{"compound": "La2VRuO6", "space_group": "P4/mmm", "method": "DFT-LDA", "remark": "not the ground state; doubtful", "density [g/cm³]": 7.621, "mean distance to the nearest neighbour [Å]": 2.059, "lattice constant a [Å]": 3.903, "lattice constant c [Å]": 7.523, "mean distance from the V site to its 6 nearest neighbours [Å]": 1.910}
{"compound": "TiTaC₂", "space_group": "R3̄m, no. 166", "method": "DFT (PBE)", "volume [Å³ per atom]": 10.7}
{"compound": "indium monoselenide", "system": "2D sheet", "method": "DFT (PBE)", "mean in-plane Young's modulus of the sheet [N/m]": 47.14}
{"compound": "Fe₂CoMn", "space_group": "P4/mmm, no. 123", "method": "DFT (PBEsol)", "density of states within about 0.2 eV of the Fermi level [states/eV per atom]": 1.563, "mean Fermi velocity [10⁵ m/s]": 2.811, "largest spin moment on one atom [μB]": 0.257}
{"compound": "NbMoSn₂S₈", "space_group": "Pmm2, no. 25", "system": "+1.5% isotropic strain within the (010) plane", "method": "PBE+D3(BJ)", "longest distance from Nb to its first shell of neighbours [Å]": 2.482, "strain normal to the (010) plane [%]": -0.950}
{"compound": "cubic cadmium fluoride", "system": "under 4 GPa", "method": "PBE+D3", "hole mass (harmonic mean over directions) [m_e]": 2.696}
{"compound": "Zn₂AsI", "space_group": "P6̄m2, no. 187", "method": "MS2", "density of states at the Fermi level [states/eV per atom]": 0.187, "mean Fermi velocity [10⁵ m/s]": 5.961}
{"compound": "CoNi₂Cu", "space_group": "C2/m, no. 12", "system": "+1% isotropic strain within the (001) plane", "method": "DFT (PBEsol)", "calculated band gap [eV]": 0.00}
{"compound": "KLaSn₂O₆", "space_group": "P4/mmm, no. 123", "system": "+2% isotropic strain within the (001) plane", "method": "SevenNet-l3i5 (machine-learned potential)", "energy relative to the unstrained cell [meV/atom]": 9.612, "mean in-plane stress, positive in tension [GPa]": 5.413}
{"compound": "TaZn₂", "space_group": "Fd3̄m, no. 227", "system": "under uniaxial strain of -1% in the [111] direction", "method": "DFT (PBEsol)", "calculated band gap [eV]": 0.00}
{"compound": "lanthanum niobate", "space_group": "P4̄m2, no. 115", "system": "under 12 GPa", "method": "DFT (PBEsol)", "volume [Å³ per atom]": 11.6, "expt.": "LaNbO4 (C2/c) at ambient pressure: volume = 13.95 Å³/atom (diffraction)"}
{"compound": "YScGaN3", "space_group": "P3m1", "system": "-2% biaxial strain in the (0001) plane", "method": "PET-OMAD-S (machine-learned potential)", "energy relative to the unstrained cell [meV/atom]": 12.81, "mean in-plane stress, positive in tension [GPa]": -9.243}
{"compound": "MgHgS2", "space_group": "R3m", "method": "DFT-LDA", "lowest optical phonon at the zone centre (negative if imaginary) [cm⁻¹]": 43.04}
{"compound": "WMoS2Te2", "space_group": "P-6m2", "system": "+2.25% shear strain between [11-20] and [0001]", "method": "r2SCAN+rVV10", "lowest optical phonon at the zone centre (negative if imaginary) [cm⁻¹]": 22.97}
{"compound": "sodium carbonate", "space_group": "C2/m, no. 12", "system": "+1% isotropic strain within the (010) plane", "method": "PET-MAD-S 1.6 (machine-learned potential)", "volume [Å³ per atom]": 11.4, "expt.": "unstrained Na2CO3 (C2/m): volume = 11.56 Å³/atom (295 K, diffraction)"}
{"compound": "SnSiSSe₃", "system": "2D sheet", "method": "r2SCAN meta-GGA", "remark": "doubtful", "ionization energy [eV]": 6.21}
{"compound": "Fe₂PS₅", "space_group": "Imma, no. 74", "method": "DFT (PBEsol)", "magnetic moment [μB per atom]": 0.07}
{"compound": "Zn2SSe", "space_group": "P-4m2", "system": "+1.5% biaxial strain in the (001) plane", "method": "Stillinger-Weber (force field)", "volume [Å³ per atom]": 21.8}
{"compound": "κ-Hf₉W₄S", "system": "+2% isotropic strain within the (0001) plane", "method": "MACE-MPA-0 (machine-learned potential)", "energy relative to the unstrained cell [meV/atom]": 9.347, "mean in-plane stress, positive in tension [GPa]": 3.821}
{"compound": "YSc₄InN₆", "space_group": "Cm, no. 8", "system": "+3.6% shear, axes [010] and [001]", "method": "r2SCAN meta-GGA", "lowest optical phonon at the zone centre (negative if imaginary) [cm⁻¹]": 117.7}
{"compound": "tungsten diarsenide", "space_group": "C2/m, no. 12", "method": "r2SCAN meta-GGA", "volume [Å³ per atom]": 17.0}
{"compound": "Ta₃Nb₃Br₁₆", "space_group": "Cm, no. 8", "method": "PBE+D3(BJ)", "lattice constant a [Å]": 12.20, "lattice constant b [Å]": 7.044, "lattice constant c [Å]": 13.52, "density [g/cm³]": 6.294, "mean distance to the nearest neighbour [Å]": 2.616, "β of the conventional cell [°]": 107.5}
{"compound": "Zn4S3Se", "space_group": "Pm", "method": "DFT (PBEsol)", "density [g/cm³]": 4.530, "mean distance to the nearest neighbour [Å]": 2.332, "lattice constant a [Å]": 6.292, "lattice constant b [Å]": 3.832, "lattice constant c [Å]": 6.639, "β of the conventional cell [°]": 90.02}
{"compound": "As2Te2O", "space_group": "R3m", "method": "PBE+D3(BJ)", "lowest optical phonon at the zone centre (negative if imaginary) [cm⁻¹]": -129.2}
{"compound": "In₂BP₂As", "space_group": "Imm2, no. 44", "method": "PBE0@PBE", "calculated band gap [eV]": 1.59}
{"compound": "YMnSi", "space_group": "P4/nmm, no. 129", "method": "DFT (PBEsol)", "remark": "without LO-TO splitting", "highest zone-center phonon [cm⁻¹]": 365}
{"compound": "ScCu2InO4", "space_group": "P2/m", "method": "DFT (PBE)", "electron effective mass [electron masses]": 0.65}
{"compound": "Ta4NbW3C4", "space_group": "Pm", "method": "DFT (PBEsol)", "volume [Å³ per atom]": 13.1}
{"compound": "Heusler FeCo₂Si", "method": "DFT-LDA", "formation energy [eV per atom]": -0.38, "expt.": "formation enthalpy = -154 kJ/mol (powder, 298 K, high-temperature direct synthesis calorimetry)"}
{"compound": "A15 Mo₃Pt", "space_group": "Pm3̄n, no. 223", "method": "EAM (force field)", "volume [Å³ per atom]": 16.0, "expt.": "volume = 15.50 Å³/atom (diffraction)"}
{"compound": "WRuIr2O8", "space_group": "Pmmm", "system": "-4.5% biaxial strain in the (001) plane, other dimensions held", "method": "DFT (PBE)", "density of states within about 0.4 eV of the Fermi level [states/eV per atom]": 0.437, "energy relative to the unstrained cell [meV/atom]": 116.2, "mean in-plane stress, positive in tension [GPa]": -41.59}
{"compound": "ScVBr₆", "space_group": "P3̄1m, no. 162", "method": "HSE06 hybrid DFT", "magnetic moment [μB per atom]": 0.25}